TaReS2Se2 (P3m1) | LDA | density of electronic states g(E) within roughly 0.2 eV on either side of the Fermi level 0.789 states/eV per atom
indium aluminum antimonide (In3AlSb4) (Pm), -1% uniaxial strain along [100] | PBE | first-shell Al bond distance (max.) 2.758 Å | mean strain normal to the load axis 0.298 %
o-hafnium(IV) oxide (Pca21) | PBE | atomic volume 11.1 A^3/atom [experiment: HfO2 (P21/c): volume 11.53 Å³/atom (diffraction)]
InGa3Al2N6 (Cm), -1.5% biaxial strain in the (001) plane | LDA | direction-averaged hole mass m_h (harmonic mean) 0.639 mₑ | strain-induced change in total energy 5.890 meV atom⁻¹ | mean in-plane stress σ_∥ (positive = tensile) -5.446 GPa
magnesium cadmium zinc oxide (MgCdZn2O4) (P3m1), +1% uniaxial strain along [11-20] | PBE | mean strain normal to the load axis -0.346 %
Ge3Sn3N8 (R-3m), +2% biaxial strain in the (11-20) plane | PBE+D3(BJ) | average electron effective mass 0.10 mₑ
Sn2GeSe6 (P-31m), at 3 GPa | PBE+D3(BJ) | lattice parameter a 6.468 Å | unit cell dimension c 5.645 Å | density ρ 6.365 g/cc | ⟨d_NN⟩ 2.618 Å | d_min(Se–first shell) 2.596 Å | first-shell Se bond distance (max.) 2.695 Å
MoReS2Se2 (P-6m2) | LDA | atomic volume 18.4 A^3/atom
ZrSiC2 (P63mc) | revPBE (remark: doubtful: it includes the strain energy of another functional's geometry) | formation energy per atom -0.02 eV atom⁻¹
lanthanum aluminium oxide (I4/mcm), +3% biaxial strain in the (001) plane, other dimensions held | PBE | ⟨d_NN⟩ 2.069 Å | d_min(Al–first shell) 1.918 Å | first-shell Al bond distance (max.) 1.984 Å
lead titanium bismuth oxide (Pb2TiBiO6) (Fm-3m), at 4 GPa | r2SCAN | density of electronic states g(E) within roughly 0.2 eV on either side of the Fermi level 0.191 states/eV per atom
chromium sesquioxide (R-3c) | PBE+U | magnetization M 0.00 μB/atom
niobium molybdenum sulfide (Nb3MoS8) (Pmm2), +1% uniaxial strain along [001] | rev-vdW-DF2 | first-shell Nb bond distance (max.) 2.490 Å | mean strain normal to the load axis -0.226 %
CrFePtNi intermetallic (Pmm2), +1.5% biaxial strain in the (100) plane | PBEsol | atomic volume 12.4 A^3/atom
Ni4GeSi3 (Amm2), +1.5% biaxial strain in the (001) plane, other dimensions held | PBEsol | density of electronic states g(E) within roughly 0.2 eV on either side of the Fermi level 0.304 states/eV per atom | strain-induced change in total energy 5.951 meV atom⁻¹ | mean in-plane stress σ_∥ (positive = tensile) 5.257 GPa
hafnium zirconium oxide (HfZr2O6) (C2) | PBEsol | density ρ 3.393 g/cc | ⟨d_NN⟩ 1.946 Å | lattice parameter a 10.67 Å | cell length b 6.192 Å | unit cell dimension c 6.772 Å | conventional unit cell angle β 90.00 °